Simulation summary

Q: What does DFT (r2SCAN) give for a neutral Te vacancy (site 4 of 4) in HgZn3Te4 [Pm] (32-atom cell)?
A: The average displacement of first-nearest-neighbor atoms away from the defect site is -0.198 Å and the greatest distance moved by any host atom is 0.938 Å.

Task: estimate the DFT (LDA) result for the neutral Zn vacancy in a sheet of zinc bromide (36-atom simulation cell).
Answer: ionisation energy 6.50 eV

Q: What does DFT-PBEsol give for Sn3Te2S2 [P-1]?
A: The average DOS within approximately ±0.4 eV of the Fermi level is 0.375 states/eV per atom.

Task: estimate the DFT (r2SCAN) result for a (11-20)-oriented surface of Hg2Zn3Se2Te3 [R3m] (8.6-Å-thick slab).
Answer: electron affinity 4.17 eV

Q: What does HISS give for LaRu2In2B [P4/mmm]?
A: The average DOS within approximately ±0.4 eV of the Fermi level is 0.269 states/eV per atom.

Q: What does DFT (LDA) give for the neutral Mg vacancy (next to 4 S) in Mg3Cd3S5Te [Cm] (36-atom cell, chemical potentials of the pure elements) (remark: doubtful: it includes the strain energy of another functional's geometry)?
A: The formation enthalpy is 5.57 eV.

Task: estimate the DFT-PBEsol result for the (111) surface of Ni6In2N [Fm-3m] (17.3 Å film).
Answer: γ_surf 1.42 J/m2

Q: What does DFT (LDA) give for Sc15SnO24 [C2]?
A: The calculated largest gap near EF is 2.772 eV and the calculated HOMO-LUMO gap is 0.193 eV.

Q: What does HSE06+D3(BJ) give for a neutral W-on-Ta antisite defect in TaWO4 [Cm] (36-atom cell, chemical potentials of the pure elements) (remark: doubtful: it includes the strain energy of another functional's geometry)?
A: The formation enthalpy is 1.19 eV.

Task: estimate the hybrid DFT (HSE06) result for a neutral Ge-on-Te antisite defect (site 4 of 4) in Ge7SSe2Te4 [Cm] (42-atom simulation cell).
Answer: calculated largest gap near EF 0.272 eV

Q: What does DFT (r2SCAN) give for C at the O position (site 3 of 4) in orthorhombic CaGe2O5 (sublattice concentration 1/20)?
A: The calculated HOMO-LUMO gap is 0.992 eV.

Task: estimate the DFT-PBEsol result for neutral interstitial O in Sr2Ir3AgGa4 [P-4m2] (30-atom cell, chemical potentials of the pure elements).
Answer: formation enthalpy -1.96 eV

Task: estimate the DFT (LDA) result for antifluorite Mg2Ge [Fm-3m].
Answer: calculated smallest direct gap 0.850 eV
Measurements on it find a smallest direct gap of 1.64 eV.

Q: What does rev-vdW-DF2 give for As4TeS5 [Cm]?
A: The E_f is -0.18 eV atom⁻¹.

Q: What does r2SCAN+D3(BJ) give for Nb2V2S5Te3 [Pm]?
A: The reflectivity R(λ = 589 nm) is 38.20 %, the 589 nm refractive index is 3.485, the imaginary refractive index (589 nm) is 1.562, the 193 nm refractive index is 1.465 and the imaginary refractive index (193 nm) is 1.695.

Task: estimate the MS0 result for Bi substituting for Se (site 2 of 3) in Ta2PdSe6 [C2/m] (1 in 18) (remark: doubtful: it includes the strain energy of another functional's geometry).
Answer: ΔE_sub 1.96 eV

Task: estimate the vdW-DF3-opt1 result for Hf4CN3 [C2/m].
Answer: average DOS within approximately ±0.4 eV of the Fermi level 0.267 states/eV per atom

Task: estimate the DFT-PBEsol result for Nb substituting for W in WCrFe [Imma] (1 in 12).
Answer: ΔE_sub -0.16 eV

Task: estimate the HSE12s result for a (101)-oriented surface of Zr3NbCu2 [P4/mmm] (9.3-Å-thick slab) (remark: doubtful: it includes the strain energy of another functional's geometry).
Answer: γ_surf 1.92 J/m2

Task: estimate the N12 result for a (11-20)-oriented surface of PdCuSn2 [P-3m1] (8.2-Å-thick slab) (remark: doubtful: it includes the strain energy of another functional's geometry).
Answer: γ_surf 0.97 J/m2

Task: estimate the DFT (r2SCAN) result for a (100)-oriented surface of Sn2SbSe4 [Fdd2] (6.9-Å-thick slab).
Answer: ⟨dNN⟩ 2.647 Å, z_max − z_min of the slab's atomic positions 6.046 Å and shortest interatomic contact 2.605 Å

Task: estimate the DFT-PBEsol result for ε-Ag3Sn.
Answer: V/N 18.2 Å³ per atom
Experiment gives it a volume of 18.49 Å³/atom (diffraction).

Q: What does PBEsol0 give for a neutral O vacancy in CdO [Pm-3n] (24-atom cell)?
A: The calculated largest gap near EF is 2.613 eV and the calculated HOMO-LUMO gap is 2.613 eV.
In the lab, CdO (Fm-3m) shows an optical gap of 2.3 eV (undoped).

Task: estimate the DFT-PBEsol result for a neutral Fe-on-Ga antisite in Mn3Fe3Ga2 [Pmmm] (32-atom cell, from the pure elements) (remark: doubtful).
Answer: formation enthalpy 0.52 eV

Task: estimate the WC result for a (001)-oriented surface of cubic zinc peroxide (9.8-Å-thick slab).
Answer: calculated band gap 2.06 eV
In the lab, ZnO2 (Pa-3) shows a band gap of 4.6 eV (nanostructure, optical absorption).

Q: What does DFT-PBEsol give for Ba2LaAcO4I2 [Amm2]?
A: The calculated band gap is 3.38 eV.

Task: estimate the DFT (LDA) result for Pd at the Si position in orthorhombic magnesium silicon nitride [Pna2_1] (sublattice concentration 1/8).
Answer: net spin magnetic moment per cell 2 μB and maximum site-projected spin moment 0.749 μB

Q: What does TM give for Sc2Cu2Sn [P4/mbm] (remark: doubtful: it includes the strain energy of another functional's geometry)?
A: The E_f is -0.48 eV atom⁻¹.

Task: estimate the DFT (r2SCAN) result for SrCa2YPt [P4/mmm].
Answer: unit-cell edge length a 5.760 Å and length of lattice vector c 5.471 Å

Q: What does DFT (r2SCAN) give for a (010)-oriented surface of NbW3Mo2 [Imma] (9.5-Å-thick slab)?
A: The vacuum work function is 4.16 eV.

Q: What does rev-vdW-DF2 give for In at the Hg position (site 1 of 2) in Hg2Zn4S5Se [P3m1] (sublattice concentration 1/6)?
A: The calculated largest gap near EF is 0.258 eV and the calculated HOMO-LUMO gap is 0.000 eV.

Task: estimate the BEEF-vdW result for a (010)-oriented surface of YRuSi [Pnma] (6.4-Å-thick slab) (remark: doubtful: it includes the strain energy of another functional's geometry).
Answer: γ_surf 1.69 J/m2